Q: What does HSE give for HgSb2O6 (P-31m, No. 162)?
A: The calculated band-gap energy is 1.94 eV.

Task: estimate the r²SCAN result for boric oxide-II.
Answer: net magnetization 0.00 μB/atom

When RhSn (P213) is measured, the volume is 16.90 Å³/atom (diffraction).
Q: What does r²SCAN give for RhSn (P213, No. 198)?
A: The atomic volume is 17.1 Å³ per atom.

Q: What does r2SCAN give for WSe2 doped to 10^19.3 cm⁻³ with niobium and grown at 1100 °C with the anion chemical potential a fraction 0.75 of the way from the anion-poor to the anion-rich limit (remark: an upper limit)?
A: The decimal logarithm of the compensation charge density in cm⁻³ is 12.